Calculated properties

[r²SCAN] MgHgPb2P4 (I-4): volume = 26.7 Å³/atom
[GGA-PBEsol] HgZnSeTe (P-4m2): volume = 28.2 Å³/atom
[rev-vdW-DF2] AlS (P-3m1): volume = 21.9 Å³/atom
[WC] Ba2IrZnS6 (Fm-3m): volume = 21.6 Å³/atom
[MS2] AgBiTe2 (R-3m), started as R-3m: volume = 28.1 Å³/atom; vs experiment: AgBiTe2 (P-3m1): volume 29.89 Å³/atom (diffraction)
[HSE] PbSnGePAs (P1): volume = 26.7 Å³/atom
[rev-vdW-DF2] Mo2TiTe6 (C2/m): volume = 26.1 Å³/atom
[GGA-PBEsol] TaMoAsSb (Imm2): volume = 18.3 Å³/atom
[SevenNet-0 (machine-learned potential)] Ga3Al2P4Sb (R3m): volume = 22.2 Å³/atom
[PET-OMat-S (machine-learned potential)] MgBe3Ge4P8 (C2), -2.25% biaxial strain parallel to (001): volume = 18.3 Å³/atom
[HSE] CaSiSe3 (Pm-3m): volume = 23.1 Å³/atom
[SevenNet-l3i5 (machine-learned potential)] NaLiHfTeO6 (R3): volume = 12.9 Å³/atom